Computed values

When Cs2CoSiO4 (Cmc21) is calculated with r2SCAN+U, the density is 4.66 g/cm³ and the energy above competing phases is -28 meV/atom.

When V2S3 (P21/m) is calculated with r2SCAN, the largest atomic moment is 1.62 μB, the magnetisation is 0.00 T and the lead of parallel spins over the best other order is -26 meV per magnetic atom.

We ran r2SCAN on MnCoP₂ (Pmn2₁) and found that its largest atomic moment is 1.68 μB, its magnetisation is 0.00 T, its size of the spin polarisation at Fermi level is 0.00 % and its lead of parallel spins over the best other order is -24.9 meV per magnetic atom.

We ran r2SCAN on ThB₂C (R3̄m) and found that its density is 8.89 g/cm³, its energy above competing phases is -6 meV/atom, its cohesive energy is 7.08 eV/atom and its states at Fermi level is 0.17 per eV per atom.

When Ti₃Zn₂O (P4₁32) is calculated with r2SCAN, the shear modulus is 101 GPa and the Young's modulus is 248 GPa.

When Nb₅Pd₄As₄ (I4/m) is calculated with PBEsol, the bulk modulus is 194 GPa.

We ran r2SCAN on cubic potassium aluminate and found that its calculated least direct gap is 3.72 eV.

We ran r2SCAN+rVV10 on MgHgTe₂ (Pmn2₁) and found that its density is 5.86 g/cm³, its energy above competing phases is 12 meV/atom and its cohesive energy is 2.47 eV/atom.

When CaSbO₂I (P2₁/m) is calculated with r2SCANh, the calculated least direct gap is 4.30 eV, the density is 4.81 g/cm³ and the energy above competing phases is 15 meV/atom.

We ran r2SCAN on the (100) Sc₆MgNi₂ surface (Immm) (spin-restricted) and found that its surface energy is 1.23 J/m².

When PdSe₆I₂ (P1̄) is calculated with DD-r2SCANH with spin-orbit coupling, the calculated band gap is 1.10 eV.

When BaMgO₂ (P3₁21) is calculated with QSGW with the vertex, the band gap by QSGW with the vertex is 6.49 eV and the least direct gap by QSGW with the vertex is 6.61 eV.

In experiments on AgGaSe2 (I-42d), the bulk modulus is 65 GPa (chalcopyrite) and the volume is 24.42 Å³/atom (diffraction). We ran AFQMC on the volume (with the RPA's size correction) on chalcopyrite silver gallium selenide and found that its bulk modulus by AFQMC is 59.7 GPa, its volume by AFQMC is 24.50 Å³ per atom and its correction by AFQMC to the volume is -1.5 %.

When BaPd₃P₂ (C2/m) is calculated with r2SCAN, the volume is 19.6 Å³ per atom.

We ran r2SCAN on Na₂SO₄ (sodium sulfate) (Cmcm) and found that its calculated band gap is 5.97 eV.

We ran r2SCAN on LiNi₂Ir (Cmmm) and found that its magnetic moment is 0.27 μB per atom.